Simulation summary

La2Zr3SnSi3 [P21] was studied in DFT-r2SCAN, where its largest atomic moment equals 0.24 μB, its magnetisation equals 0.04 T, its size of the spin polarisation at Fermi level equals 4 % and its lead of parallel spins over the best other order equals 5 meV per magnetic atom.

Co2MnTaB6 [No. 38] was studied in DFT-r2SCAN, where its largest atomic moment equals 2.99 μB, its magnetisation equals 0.00 T, its size of the spin polarisation at Fermi level equals 0.0 % and its lead of parallel spins over the best other order equals -42 meV per magnetic atom.

Within DFT-r2SCAN, NiRuSe4 [P21/c] is found to have a largest atomic moment of 1.17 μB, a magnetisation of 0.00 T and a lead of parallel spins over the best other order of -79 meV per magnetic atom.

RuBaO2N [No. 123] was studied in r2SCAN+rVV10, where its largest atomic moment equals 0.40 μB, its magnetisation equals 0.00 T, its size of the spin polarisation at Fermi level equals 0.0 % and its lead of parallel spins over the best other order equals -6.2 meV per magnetic atom.

wolframite-type MoFeO4 was studied in DFT-r2SCAN, where its largest atomic moment equals 3.63 μB, its magnetisation equals 0.73 T, its size of the spin polarisation at Fermi level equals 100 % and its lead of parallel spins over the best other order equals 18 meV per magnetic atom.

Within DFT-r2SCAN, Fe2WTe4 [I-42m] is found to have a largest atomic moment of 2.98 μB, a magnetisation of 0.00 T and a lead of parallel spins over the best other order of -42 meV per magnetic atom.

Within DFT-r2SCAN, Fe5O6(OH)2 [Imm2] is found to have a largest atomic moment of 3.83 μB, a magnetisation of 1.10 T, a size of the spin polarisation at Fermi level of 100 % and a lead of parallel spins over the best other order of -169 meV per magnetic atom.

IrBeLi2O4 [No. 129] was studied in DFT-r2SCAN, where its largest atomic moment equals 1.13 μB, its magnetisation equals 0.00 T and its lead of parallel spins over the best other order equals -47 meV per magnetic atom.

Within DFT-PBE, orthorhombic NiMnSi is found to have a largest atomic moment of 2.69 μB, a magnetisation of 0.91 T, a size of the spin polarisation at Fermi level of 50 % and a lead of parallel spins over the best other order of 101 meV per magnetic atom. As measured, it has a saturation moment per atom of 0.837 μB (orthorhombic Co2P type, powder, Faraday method).

Co2OCl2 [Fddd] was studied in r2SCAN+U+rVV10, where its largest atomic moment equals 2.50 μB, its magnetisation equals 0.00 T and its lead of parallel spins over the best other order equals -56 meV per magnetic atom.

Within DFT-PBE, MnS2 [No. 205] is found to have a largest atomic moment of 1.05 μB, a magnetisation of 0.28 T, a size of the spin polarisation at Fermi level of 86 % and a lead of parallel spins over the best other order of 7 meV per magnetic atom. As measured, MnS2 (pyrite, Pa-3) has an ordered moment of 5 μB (for Mn).

Within r2SCANh, CsRuP2O8 [No. 147] is found to have a largest atomic moment of 1.57 μB, a magnetisation of 0.00 T and a lead of parallel spins over the best other order of -23 meV per magnetic atom.

CuPbF6 [No. 2] was studied in DFT-r2SCAN, where its largest atomic moment equals 0.80 μB, its magnetisation equals 0.11 T and its lead of parallel spins over the best other order equals 2 meV per magnetic atom.

MnLu2Se4 [No. 227] was studied in r2SCAN+rVV10, where its largest atomic moment equals 4.33 μB, its magnetisation equals 0.00 T and its lead of parallel spins over the best other order equals -5 meV per magnetic atom.

MnBaF4 [No. 36] was studied in r2SCAN+rVV10, where its largest atomic moment equals 4.15 μB, its magnetisation equals 0.00 T and its lead of parallel spins over the best other order equals -26.2 meV per magnetic atom. Experimentally, MnBaF4 (Cmc21) has an ordered moment of 4.8 μB (for Mn, neutron diffraction).

MnCu2O4 [No. 18] was studied in DFT-r2SCAN, where its largest atomic moment equals 2.54 μB, its magnetisation equals 0.17 T and its lead of parallel spins over the best other order equals -43 meV per magnetic atom.

Within r2SCAN+U, Pd2CoCl6 [No. 12] is found to have a largest atomic moment of 2.68 μB, a magnetisation of 0.00 T and a lead of parallel spins over the best other order of -3 meV per magnetic atom.

Within DFT-r2SCAN, Ga2ZnMn4Zr [No. 141] is found to have a largest atomic moment of 3.45 μB, a magnetisation of 1.18 T, a size of the spin polarisation at Fermi level of 27 % and a lead of parallel spins over the best other order of 30 meV per magnetic atom.

Fe3MnAs4 [No. 11] was studied in DFT-r2SCAN, where its largest atomic moment equals 3.18 μB, its magnetisation equals 0.00 T, its size of the spin polarisation at Fermi level equals 0.0 % and its lead of parallel spins over the best other order equals -70 meV per magnetic atom.

CoZrGe [No. 62] was studied in DFT-r2SCAN, where its largest atomic moment equals 1.18 μB, its magnetisation equals 0.00 T, its size of the spin polarisation at Fermi level equals 0.0 % and its lead of parallel spins over the best other order equals -10 meV per magnetic atom.

Co4La2Ge3Sb [No. 99] was studied in DFT-r2SCAN (remark: the magnetic order is undecided), where its largest atomic moment equals 1.21 μB, its magnetisation equals 0.00 T, its size of the spin polarisation at Fermi level equals 0.0 % and its lead of parallel spins over the best other order equals -3 meV per magnetic atom.

Within r2SCAN+U, FeAl3O6 [Pc] is found to have a largest atomic moment of 3.90 μB, a magnetisation of 0.00 T and a lead of parallel spins over the best other order of -106 meV per magnetic atom.

Within r2SCAN+rVV10, VNb3S6 [No. 182] (remark: the magnetic order is undecided) is found to have a largest atomic moment of 1.76 μB, a magnetisation of 0.00 T, a size of the spin polarisation at Fermi level of 0.0 % and a lead of parallel spins over the best other order of -4 meV per magnetic atom.

Within r2SCAN+U, CrSr2F6 [No. 139] (remark: the magnetic order is undecided) is found to have a largest atomic moment of 3.06 μB, a magnetisation of 0.00 T and a lead of parallel spins over the best other order of -0.6 meV per magnetic atom.

Within DFT-PBE, MnSCl [No. 59] is found to have a largest atomic moment of 3.28 μB, a magnetisation of 0.00 T, a size of the spin polarisation at Fermi level of 0.0 % and a lead of parallel spins over the best other order of -76 meV per magnetic atom.

ZnCuHfSc [No. 129] was studied in DFT-r2SCAN, where its largest atomic moment equals 0.30 μB, its magnetisation equals 0.15 T, its size of the spin polarisation at Fermi level equals 20 % and its lead of parallel spins over the best other order equals 16.5 meV per magnetic atom.

Within r2SCAN+rVV10, WCrF6 [No. 148] is found to have a largest atomic moment of 2.62 μB, a magnetisation of 0.71 T and a lead of parallel spins over the best other order of 15.4 meV per magnetic atom.

K2CoAs2 [Cmcm] was studied in r2SCAN+rVV10 (remark: the magnetic order is undecided), where its largest atomic moment equals 1.55 μB, its magnetisation equals 0.16 T, its size of the spin polarisation at Fermi level equals 16 % and its lead of parallel spins over the best other order equals 0.0 meV per magnetic atom.

Within r2SCAN+rVV10, mackinawite (FeS) [No. 129] is found to have a largest atomic moment of 2.93 μB, a magnetisation of 0.00 T and a lead of parallel spins over the best other order of -369 meV per magnetic atom. Experimentally, FeS (hexagonal) has an ordered moment of 4 μB (for Fe, neutron diffraction).

Within r2SCAN+rVV10, MnLa2O2Cl4 [No. 115] is found to have a largest atomic moment of 4.26 μB, a magnetisation of 0.00 T and a lead of parallel spins over the best other order of -63 meV per magnetic atom.

V2NaF6 [No. 12] was studied in PBE+U (remark: the magnetic order is undecided), where its largest atomic moment equals 1.90 μB, its magnetisation equals 0.47 T and its lead of parallel spins over the best other order equals 0.0 meV per magnetic atom.

Within r2SCAN+U, PdFeF6 [No. 2] is found to have a largest atomic moment of 3.99 μB, a magnetisation of 0.46 T and a lead of parallel spins over the best other order of 3 meV per magnetic atom.